| Crystal | Symmetry | Case | experiment | Method | Result |
|---|---|---|---|---|---|
| Pd5Pt2Fe3 | #123 | - | - | SevenNet-l3i5 (machine-learned potential) | bulk modulus B 193 GPa |
| HfZrSr2O6 | #12 | - | - | PBEsol | bulk modulus B 162 GPa |
| Ni3Co4Ru | #25 | - | - | MGGAC | density of states within about 0.2 eV of the Fermi energy 0.853 states/eV per atom; spin polarization ratio near the Fermi energy -44.47 %; largest single-site spin moment (m_max) 2.030 Bohr magnetons |
| C4HClN2S2 | #14 | at 1.5 GPa | - | HSEsol | computed min. direct gap 2.185 eV |
| In2AsP | P1 | - | - | PET-OMat-S (machine-learned potential) | mean atomic volume 28.0 Å3/atom |
| SnF4 | #15 | at 1 GPa | - | HISS | me* 0.54 m₀ |
| MoSrO4 | #141 | - | - | HSE06 | computed min. direct gap 5.549 eV |
| CoTiSi | #62 | at 2 GPa | CoTiSi (Pnma): a = 6.1 Å (powder, Guinier X-ray diffraction, on the paper's own axes) | r2SCAN | unit-cell parameter a 6.076 Å; unit-cell edge length b 3.680 Å; c 6.802 Å; calculated density 5.891 g/cm3; nearest-neighbor distance averaged over all atoms 2.372 Å; shortest bond length from Si to its first coordination sphere 2.261 Å |
| HgMgSeTe | P-4m2 | - | - | HSE06 | computed min. direct gap 1.273 eV |
| ZnCdMg2S4 | #156 | ordering with P3m1 symmetry, 40% of pairs unlike | - | r2SCAN | total energy with respect to the P3m1 configuration with 20% unlike-atom pairs 0.603 meV/atom |
| Pd8Hf | #139 | +1% axial strain in the [001] direction | - | r2SCAN | average transverse strain -0.407 % |
| Be4CsAs3 | #123 | +1.5% axial strain in the [001] direction | - | mBEEF | computed min. direct gap 1.078 eV |